First-principles data

Sc2In2AlN5 (I4mm)
functional: DFT-PBE
lattice constant a: 3.212 Å
lattice constant c: 22.62 Å
density: 5.926 g/cm³
mean distance to the nearest neighbour: 2.160 Å

Gd2SmFe6Ni3 (R-3m)
functional: PBE+U
lattice constant a: 5.053 Å
lattice constant c: 25.20 Å

O5 Sn1 W1 (Pmn21)
functional: DFT-PBE
lattice constant a: 3.817 Å
lattice constant b: 3.893 Å
lattice constant c: 13.66 Å
density: 6.259 g/cm³
mean distance to the nearest neighbour: 1.900 Å
shortest distance from Sn to its first shell of neighbours: 1.955 Å

Cd2 Pb3 Se5 (C2/m), under biaxial strain of +2% in the (001) plane
functional: DFT-r2SCAN
lattice constant a: 13.46 Å
lattice constant b: 6.186 Å
lattice constant c: 9.351 Å
density: 7.459 g/cm³
mean distance to the nearest neighbour: 2.877 Å
shortest distance from Cd to its first shell of neighbours: 2.786 Å

perovskite lanthanum titanium trioxide (Pnma)
functional: DFT-PBEsol
lattice constant a: 5.581 Å
lattice constant b: 7.834 Å
lattice constant c: 5.509 Å
density: 6.475 g/cm³
mean distance to the nearest neighbour: 2.087 Å
shortest distance from O to its first shell of neighbours: 1.990 Å
experimental value: a = 5.644, b = 5.588, c = 7.901 Å (orthorhombic perovskite, GdFeO3-type, 8 K, Pbnm setting, high-resolution neutron powder diffraction, on the paper's own axes)

WReS2Se2 (P-6m2)
functional: rev-vdW-DF2
lattice constant a: 3.293 Å
lattice constant c: 12.44 Å
density: 8.416 g/cm³
mean distance to the nearest neighbour: 2.471 Å

Cu6STe5 (Pmm2), +1.5% biaxial strain in the (001) plane
functional: PBE+D3(BJ)
lattice constant a: 3.316 Å
lattice constant b: 3.970 Å
lattice constant c: 18.74 Å
density: 7.079 g/cm³
mean distance to the nearest neighbour: 2.518 Å
shortest distance from Cu to its first shell of neighbours: 2.278 Å

Cd2 F1 P1 (R-3m)
functional: DFT-PBEsol
lattice constant a: 3.982 Å
lattice constant c: 15.39 Å
density: 6.478 g/cm³
mean distance to the nearest neighbour: 2.632 Å
shortest distance from F to its first shell of neighbours: 2.633 Å
longest distance from F to its first shell of neighbours: 2.633 Å

InGa6AlN8 (Cm), +1.5% uniaxial strain along [100]
functional: DFT-PBEsol
lattice constant a: 22.02 Å
lattice constant b: 3.202 Å
lattice constant c: 5.565 Å
density: 5.901 g/cm³
mean distance to the nearest neighbour: 1.948 Å
shortest distance from Ga to its first shell of neighbours: 1.909 Å

C5 Ge1 Sn6 (P3m1), under 2 GPa pressure
functional: DFT (LDA)
lattice constant a: 3.567 Å
lattice constant c: 18.40 Å
density: 6.921 g/cm³
mean distance to the nearest neighbour: 2.194 Å
shortest distance from C to its first shell of neighbours: 2.156 Å
longest distance from C to its first shell of neighbours: 2.176 Å

thallium bismuth sulfide (TlBiS2) (R-3m)
functional: DFT-PBE
lattice constant a: 4.156 Å
lattice constant c: 22.33 Å
density: 7.120 g/cm³
mean distance to the nearest neighbour: 2.956 Å
experimental value: a = 4.104, c = 21.93 Å (X-ray diffraction)

platinum dibismuthide (PtBi2) (I4/mmm)
functional: PBE+D3(BJ)
lattice constant a: 3.394 Å
lattice constant c: 12.62 Å
density: 14.00 g/cm³
mean distance to the nearest neighbour: 2.971 Å
experimental value: PtBi2 (pyrite, Pa-3): density = 13.526 g/cm³ (298 K)

strontium subnitride (Sr2N) (R-3m), uniaxial [0001] strain of +1.6%
functional: DFT-PBEsol
lattice constant a: 3.788 Å
lattice constant c: 21.01 Å
density: 3.612 g/cm³
mean distance to the nearest neighbour: 2.578 Å
shortest distance from Sr to its first shell of neighbours: 2.578 Å
longest distance from Sr to its first shell of neighbours: 2.578 Å
experimental value: unstrained Sr2N (R-3m): density = 3.547 g/cm³ (X-ray); unstrained Sr2N (anti-CdCl2 type, R-3m): a = 3.857, c = 20.696 Å (neutron powder diffraction)

RuCo5Ni (Cm), -2.4% uniaxial strain along [010]
functional: DFT-PBE
lattice constant a: 8.397 Å
lattice constant b: 2.468 Å
lattice constant c: 7.660 Å
density: 9.565 g/cm³
mean distance to the nearest neighbour: 2.468 Å
shortest distance from Ni to its first shell of neighbours: 2.468 Å

Ni2 Si2 Y1 (I4/mmm)
functional: DFT-PBEsol
lattice constant a: 3.925 Å
lattice constant c: 9.450 Å
density: 5.988 g/cm³
mean distance to the nearest neighbour: 2.428 Å
shortest distance from Si to its first shell of neighbours: 2.279 Å
longest distance from Si to its first shell of neighbours: 2.408 Å
experimental value: a = 3.955, c = 9.568 Å (powder, X-ray diffraction)

Al1 Eu3 F1 O4 (I4/mcm)
functional: PBE+U
lattice constant a: 6.828 Å
lattice constant c: 11.26 Å

Hf1 S2 Se2 Sn1 (P3m1), under biaxial strain of -1.2% in the (0001) plane
functional: PBE+D3(BJ)
lattice constant a: 3.659 Å
lattice constant c: 11.95 Å
density: 6.221 g/cm³
mean distance to the nearest neighbour: 2.598 Å
shortest distance from S to its first shell of neighbours: 2.538 Å
longest distance from S to its first shell of neighbours: 2.583 Å

Mn1 Ni1 P1 (P-62m)
functional: DFT-PBEsol
lattice constant a: 5.781 Å
lattice constant c: 3.404 Å
density: 7.311 g/cm³
mean distance to the nearest neighbour: 2.233 Å
shortest distance from Mn to its first shell of neighbours: 2.312 Å
longest distance from Mn to its first shell of neighbours: 2.648 Å

Ag2SeP (R-3m), at 7.5 GPa
functional: DFT-PBEsol
lattice constant a: 3.728 Å
lattice constant c: 17.12 Å
density: 7.872 g/cm³
mean distance to the nearest neighbour: 2.550 Å
shortest distance from P to its first shell of neighbours: 2.515 Å
longest distance from P to its first shell of neighbours: 2.515 Å

hexagonal zinc telluride (P63mc)
functional: DFT-PBEsol
lattice constant a: 4.279 Å
lattice constant c: 7.043 Å
density: 5.739 g/cm³
mean distance to the nearest neighbour: 2.626 Å
experimental value: a = 4.31, c = 7.09 Å (wurtzite, 298 K); ZnTe (F-43m): density = 5.636 g/cm³ (300 K)

Bi2GaInS6 (P-6m2), -3% uniaxial strain along [0001]
functional: DFT-PBEsol
lattice constant a: 4.302 Å
lattice constant c: 15.09 Å
density: 5.459 g/cm³
mean distance to the nearest neighbour: 2.522 Å
shortest distance from In to its first shell of neighbours: 2.484 Å
longest distance from In to its first shell of neighbours: 2.576 Å

ordered GaAs0.5Sb0.5 (P3m1)
functional: DFT-PBE
lattice constant a: 4.223 Å
lattice constant c: 6.966 Å
density: 5.187 g/cm³
mean distance to the nearest neighbour: 2.549 Å

Nb1 Se3 Te1 W1 (P3m1), uniaxial [1-100] strain of +2%
functional: r2SCAN+D3(BJ)
lattice constant a: 3.486 Å
lattice constant c: 13.09 Å
density: 7.827 g/cm³
mean distance to the nearest neighbour: 2.598 Å
shortest distance from W to its first shell of neighbours: 2.545 Å
longest distance from W to its first shell of neighbours: 2.732 Å

niobium diboride (NbB2) (P6/mmm), under 16 GPa pressure
functional: DFT-r2SCAN
lattice constant a: 3.056 Å
lattice constant c: 3.259 Å
density: 7.216 g/cm³
mean distance to the nearest neighbour: 1.977 Å
mean distance from the Nb site to its 12 nearest neighbours: 2.402 Å
experimental value: NbB2 (P6/mmm) at ambient pressure: density = 6.9 g/cm³; NbB2 (hexagonal, P6/mmm) at ambient pressure: a = 3.102, c = 3.285 Å

BaSnZr2O6 (Pmm2)
functional: DFT-PBE
lattice constant a: 4.199 Å
lattice constant b: 8.401 Å
lattice constant c: 4.278 Å
density: 5.882 g/cm³
mean distance to the nearest neighbour: 2.169 Å
shortest distance from Sn to its first shell of neighbours: 2.377 Å

C1 Hf1 Mo1 (P31m)
functional: DFT-PBEsol
lattice constant a: 5.379 Å
lattice constant c: 4.927 Å
density: 11.56 g/cm³
mean distance to the nearest neighbour: 2.156 Å

SnGe (P3m1)
functional: DFT-PBE
lattice constant a: 4.387 Å
lattice constant c: 14.41 Å
density: 5.293 g/cm³
mean distance to the nearest neighbour: 2.667 Å
shortest distance from Sn to another atom: 2.661 Å

wurtzite ZnO (P63mc)
functional: DFT-PBEsol
lattice constant a: 3.232 Å
lattice constant c: 5.217 Å
density: 5.727 g/cm³
mean distance to the nearest neighbour: 1.970 Å
shortest distance from Zn to its first shell of neighbours: 1.970 Å
longest distance from Zn to its first shell of neighbours: 1.977 Å
experimental value: a = 3.249, c = 5.205 Å (wurtzite, synthetic), density = 5.66 g/cm³ (300 K)

F6 K1 Mn2 Rb1 (Fm-3m)
functional: DFT-PBE
lattice constant a: 8.523 Å
density: 3.738 g/cm³
mean distance to the nearest neighbour: 2.307 Å

O2 Sn1 Zn1 (Pm), under 16 GPa pressure
functional: DFT-r2SCAN
lattice constant a: 4.527 Å
lattice constant b: 3.110 Å
lattice constant c: 10.67 Å
density: 7.200 g/cm³
mean distance to the nearest neighbour: 2.023 Å
shortest distance from Sn to its first shell of neighbours: 2.046 Å

As1 Ga1 In1 P1 (Pmn21), under biaxial strain of -2% in the (001) plane
functional: DFT-PBE
lattice constant a: 4.057 Å
lattice constant b: 8.103 Å
lattice constant c: 5.957 Å
density: 4.926 g/cm³
mean distance to the nearest neighbour: 2.440 Å
shortest distance from As to its first shell of neighbours: 2.479 Å

LiInO2 (I41/amd), -1% uniaxial strain along [001]
functional: DFT-PBEsol
lattice constant a: 4.343 Å
lattice constant c: 9.192 Å
density: 5.890 g/cm³
mean distance to the nearest neighbour: 2.172 Å
shortest distance from O to its first shell of neighbours: 2.170 Å
longest distance from O to its first shell of neighbours: 2.175 Å
experimental value: unstrained LiInO2 (I41/amd): a = 4.312, c = 9.342 Å (single crystal, diffraction)